First-principles data

hcp Lu / CHGNet 0.3.0 (machine-learned potential) / cell volume per atom: 29.9 A^3/atom [lab value: volume 29.69 Å³/atom (diffraction)]
hexagonal WSnTe4 (P-6m2, No. 187) / vdW-DF-cx / cell volume per atom: 27.6 A^3/atom
Mn2SSe (R-3m), +4.5% biaxial strain in the (0001) plane / r2SCAN meta-GGA / cell volume per atom: 19.5 A^3/atom
Pb2STe (R-3m), +1% biaxial strain in the (11-20) plane / optB88-vdW / cell volume per atom: 32.6 A^3/atom
Sn3SiC4 (P-43m), +1.6% biaxial strain in the (001) plane / SevenNet-l3i5 (machine-learned potential) / cell volume per atom: 14.9 A^3/atom
monoclinic Rb2K3Cl5 (C2/m, No. 12), under biaxial strain of +1.2% in the (010) plane / WC / cell volume per atom: 27.1 A^3/atom
monoclinic Pd2Ni2SiGe3 (Pm, No. 6) / DFT (PBE) / cell volume per atom: 14.8 A^3/atom
tetragonal LiMg6InO8 (P4/mmm, No. 123), under biaxial strain of +0.75% in the (110) plane / DFT (PBE) / cell volume per atom: 10.2 A^3/atom